Task: estimate the r2SCAN result for Ti6Nb3FeRu2 [Cmmm] (-4.5% strain applied along the [100] axis).
Answer: unit-cell edge length a 4.112 Å, cell length b 13.24 Å, c-axis length 6.886 Å, density 7.298 g cm⁻³, mean nearest-neighbour distance 2.618 Å and shortest center-to-vertex distance in the Ru coordination polyhedron 2.556 Å

Task: estimate the r2SCAN result for NbMoCr3C2 [Cm].
Answer: unit-cell edge length a 8.532 Å, cell length b 2.921 Å, c-axis length 6.636 Å, density 8.163 g cm⁻³, mean nearest-neighbour distance 2.126 Å and conventional unit cell angle β 114.8 °

Task: estimate the r2SCAN result for BaVAs2O8 [C2/m].
Answer: unit-cell edge length a 8.209 Å, cell length b 5.445 Å, c-axis length 7.778 Å, density 4.471 g cm⁻³, mean nearest-neighbour distance 1.796 Å and conventional unit cell angle β 95.11 °

Q: What does r2SCAN give for Nb2VN3 [Cm]?
A: The unit-cell edge length a is 12.00 Å, the cell length b is 2.915 Å, the c-axis length is 7.416 Å, the density is 7.719 g cm⁻³, the mean nearest-neighbour distance is 2.132 Å and the conventional unit cell angle β is 112.4 °.

Task: estimate the r2SCAN result for CsK5P2 [P3m1].
Answer: unit-cell edge length a 5.720 Å, c-axis length 10.42 Å, density 2.195 g cm⁻³ and mean nearest-neighbour distance 3.355 Å

Task: estimate the r2SCAN result for MnP-type IrSi (+3% strain applied along the [010] axis).
Answer: unit-cell edge length a 5.508 Å, cell length b 3.367 Å, c-axis length 6.182 Å, density 12.76 g cm⁻³, mean nearest-neighbour distance 2.407 Å and shortest center-to-vertex distance in the Ir coordination polyhedron 2.407 Å
In the lab, IrSi (Pnma) shows a = 5.546 Å (powder, on the paper's own axes). In the lab, unstrained IrSi (MnP type, Pnma) shows a density of 13.067 g/cm³ (X-ray density).

Q: What does HSE06 give for Sr2Ag2ZrSe4S [Cm]?
A: The unit-cell edge length a is 13.45 Å, the cell length b is 4.006 Å, the c-axis length is 10.67 Å, the density is 5.525 g cm⁻³, the mean nearest-neighbour distance is 2.733 Å and the conventional unit cell angle β is 119.7 °.

Q: What does r2SCAN+D3(BJ) give for 1T-NbSe2 (-2.4% strain applied along the [1-100] axis)?
A: The unit-cell edge length a is 3.425 Å, the c-axis length is 6.274 Å, the density is 6.444 g cm⁻³, the mean nearest-neighbour distance is 2.586 Å, the shortest center-to-vertex distance in the Nb coordination polyhedron is 2.586 Å and the distance from Nb to its farthest first-shell neighbor is 2.597 Å.
In the lab, unstrained NbSe2 (CdI2 type, P-3m1) shows a = 3.53, c = 6.29 Å (listed with 1050 C). In the lab, unstrained NbSe2 (hexagonal, high-temperature form) shows a density of 6.46 g/cm³.

Q: What does PBEsol give for Nb3Ru3Ge2Si [P31m]?
A: The unit-cell edge length a is 6.458 Å, the c-axis length is 3.712 Å, the density is 9.355 g cm⁻³ and the mean nearest-neighbour distance is 2.526 Å.

Q: What does PBEsol give for Na2VS2F [C2/m] (under an applied pressure of 8 GPa)?
A: The unit-cell edge length a is 5.610 Å, the cell length b is 3.226 Å, the c-axis length is 9.113 Å, the density is 3.625 g cm⁻³, the mean nearest-neighbour distance is 2.292 Å and the shortest center-to-vertex distance in the F coordination polyhedron is 2.244 Å.

Task: estimate the HSE06 result for SrTaH7 [P21/m] (at 12 GPa).
Answer: unit-cell edge length a 3.586 Å, cell length b 6.404 Å, c-axis length 6.526 Å, density 6.130 g cm⁻³, mean nearest-neighbour distance 1.829 Å and shortest center-to-vertex distance in the Ta coordination polyhedron 1.734 Å

Q: What does r2SCAN give for TaTi5 [P6/mmm]?
A: The unit-cell edge length a is 4.612 Å, the c-axis length is 5.611 Å, the density is 6.752 g cm⁻³ and the mean nearest-neighbour distance is 2.710 Å.

Q: What does PBEsol give for NaMnO2 [P2/c] (-0.75% uniaxial strain along [001])?
A: The unit-cell edge length a is 2.832 Å, the cell length b is 6.300 Å, the c-axis length is 5.498 Å, the density is 4.311 g cm⁻³, the mean nearest-neighbour distance is 2.014 Å and the shortest center-to-vertex distance in the Mn coordination polyhedron is 1.904 Å.
Measurements on unstrained NaMnO2 (β, Pmmn) find a density of 4.2 g/cm³.

Task: estimate the r2SCAN result for MgVO3 [Cmcm] ((010) in-plane biaxial strain of -2%).
Answer: unit-cell edge length a 5.142 Å, cell length b 10.28 Å, c-axis length 5.121 Å, density 3.023 g cm⁻³, mean nearest-neighbour distance 1.821 Å and shortest center-to-vertex distance in the O coordination polyhedron 1.662 Å

Q: What does HSE06 give for Mg3HgZn4Se8 [P3m1] ((0001) in-plane biaxial strain of -1%)?
A: The unit-cell edge length a is 4.094 Å, the c-axis length is 27.30 Å, the density is 4.890 g cm⁻³, the mean nearest-neighbour distance is 2.498 Å, the shortest center-to-vertex distance in the Zn coordination polyhedron is 2.466 Å and the distance from Zn to its farthest first-shell neighbor is 2.498 Å.

Task: estimate the r2SCAN result for Ga3AlN3P [R3m] (Cm ordered phase, 50% dissimilar pairs).
Answer: unit-cell edge length a 6.683 Å, c-axis length 8.168 Å, density 4.866 g cm⁻³ and mean nearest-neighbour distance 1.998 Å

Task: estimate the r2SCAN+D3(BJ) result for TaSe5 [Cmcm].
Answer: unit-cell edge length a 3.517 Å, cell length b 13.44 Å, c-axis length 12.54 Å, density 6.448 g cm⁻³, mean nearest-neighbour distance 2.521 Å and shortest center-to-vertex distance in the Ta coordination polyhedron 2.604 Å

Q: What does r2SCAN give for B6PBi3Sb2 [P3m1] (+2.4% strain applied along the [1-100] axis)?
A: The unit-cell edge length a is 3.787 Å, the c-axis length is 18.20 Å, the density is 7.203 g cm⁻³, the mean nearest-neighbour distance is 2.235 Å, the shortest center-to-vertex distance in the Sb coordination polyhedron is 2.281 Å and the distance from Sb to its farthest first-shell neighbor is 2.312 Å.

Q: What does HSE06 give for K2NaGeOF5 [I4mm]?
A: The unit-cell edge length a is 5.825 Å, the c-axis length is 8.426 Å, the density is 3.309 g cm⁻³, the mean nearest-neighbour distance is 2.079 Å, the shortest center-to-vertex distance in the K coordination polyhedron is 2.895 Å and the distance from K to its farthest first-shell neighbor is 3.010 Å.

Task: estimate the r2SCAN result for MoCu2B4 [Immm] (+1.5% strain applied along the [010] axis).
Answer: unit-cell edge length a 3.040 Å, cell length b 3.249 Å, c-axis length 12.69 Å, density 7.054 g cm⁻³, mean nearest-neighbour distance 1.948 Å and shortest center-to-vertex distance in the Cu coordination polyhedron 2.148 Å

Q: What does HSE06 give for MnCr2SiSe6 [R3] ((0001) in-plane biaxial strain of +2%)?
A: The unit-cell edge length a is 6.538 Å, the c-axis length is 17.01 Å, the density is 5.228 g cm⁻³, the mean nearest-neighbour distance is 2.509 Å, the shortest center-to-vertex distance in the Mn coordination polyhedron is 2.613 Å and the distance from Mn to its farthest first-shell neighbor is 2.766 Å.

Task: estimate the PBEsol result for LaCo4B [P6/mmm] (FM ordering).
Answer: unit-cell edge length a 5.059 Å, c-axis length 6.733 Å, density 8.577 g cm⁻³ and mean nearest-neighbour distance 2.248 Å
Measurements on LaCo4B (CeCo4B type, P6/mmm) find a = 5.172 Å (298 K).

Task: estimate the r2SCAN+D3(BJ) result for Mo2VReS8 [Imm2] (+1.2% biaxial strain in the (010) plane).
Answer: unit-cell edge length a 3.178 Å, cell length b 24.45 Å, c-axis length 5.515 Å, density 5.312 g cm⁻³, mean nearest-neighbour distance 2.380 Å and shortest center-to-vertex distance in the Re coordination polyhedron 2.378 Å

Q: What does PBEsol give for CuMnGaS3 [P1] (spins parallel)?
A: The unit-cell edge length a is 3.768 Å, the cell length b is 5.360 Å, the c-axis length is 6.529 Å, the density is 4.135 g cm⁻³ and the mean nearest-neighbour distance is 2.276 Å.